{"formula": "alpha-GaAgO2", "sg": "R-3m", "case": "+1.6% strain along [0001], no Poisson relaxation", "xc": "LAK", "hole mass (harmonic mean over directions) [m_e]": 0.946, "energy relative to the unstrained cell [meV/atom]": 3.853, "uniaxial stress, positive in tension [GPa]": 6.441}
{"formula": "Al3Ga3ScSb7", "sg": "R3m", "xc": "r2SCAN meta-GGA", "formation energy [eV/atom]": -0.28}
{"formula": "FeRhPtAu5", "sg": "Pmm2", "xc": "r2SCAN meta-GGA", "formation energy [eV/atom]": 0.06}
{"formula": "C10H6Tl2F4N4", "sg": "C2/m", "case": "under an applied pressure of 2 GPa", "xc": "r²SCAN+D3(BJ)", "lowest optical phonon at the zone centre (negative if imaginary) [cm⁻¹]": 21.24}
{"formula": "CsBrF2", "sg": "R-3m", "xc": "AM05", "formation energy [eV/atom]": -1.80}
{"formula": "Y2Co6Al3B", "sg": "P-6m2", "case": "-1% uniaxial strain along [0001]", "xc": "DFT (PBEsol)", "volume [Å³/atom]": 13.4}
{"formula": "bcc Ta", "xc": "MACE-MPA-0 (machine-learned potential)", "volume [Å³/atom]": 18.3, "lab value": "volume = 18.06 Å³/atom (diffraction)"}
{"formula": "NiO2", "sg": "P4_2/mnm", "xc": "r²SCAN+rVV10", "theoretical band gap [eV]": 0.00}